Computed values

Co₄NiNb [No. 216], on the lattice of NbRhCo4 by WC => net magnetization 0.7 μB/atom
In₂Au [No. 225], +1% biaxial strain in the (110) plane by PBEsol (remark: without LO-TO splitting) => highest optical phonon frequency at Γ 119 cm^-1
ordered LuZnAl₂Si₀.₅Ge₀.₅ [No. 38], on the lattice of La2Zn2Al4SiGe by HSE06 => density of states within about 0.2 eV of the Fermi energy 0.470 states/eV per atom
NbYO₄ [No. 13] by HSE06 => computed Eg 5.0 eV; vs measured: NbYO4 (monoclinic fergusonite, C2/c): band gap 4.56 eV (powder, 300 K, diffuse reflectance)